Calculated properties

MS-PBEl run on rhombohedral TiMoCN (#160) finished: formation energy = -0.67 eV per atom
LDA run on monoclinic Zn₈Te₃Se₅ (#8) (remark: doubtful: it includes the strain energy of another functional's geometry) finished: formation energy = -0.39 eV per atom
r²SCAN+rVV10+SOC run on C2H4O2SSe (Pc), at 4.5 GPa finished: volume = 9.7 Å³/atom [lab value: C2H4O2SSe (Pc) at ambient pressure: volume = 11.87 Å³/atom (173 K, diffraction)]
HSE06+D3 run on triclinic C₁₆H₁₂N₈Se₂ (#2) finished: a-axis lattice constant = 5.593 Å, cell length b = 7.802 Å, cell length c = 9.831 Å, mass per unit volume = 1.909 g cm⁻³, mean nearest-neighbour distance = 1.193 Å, min. H–1NN distance = 1.026 Å
HSE06 run on tetragonal CuAl₂PTe₂ (#119) finished: computed lowest direct band-gap energy E_dir = 1.576 eV
SevenNet-0 (machine-learned potential) run on AuRh7 (Fm-3m), +2.4% uniaxial strain along [110], other dimensions held finished: E_strain = 8.266 meV per atom, uniaxial normal stress (compression negative) = 7.124 GPa
r²SCAN+D3(BJ) run on monoclinic AsOF (#9), at a pressure of 8 GPa finished: computed lowest direct band-gap energy E_dir = 4.574 eV
HSE06 run on monoclinic Zr₈Ir₅RhMn₂ (#8) finished: net spin moment = 0.42 Bohr magnetons per atom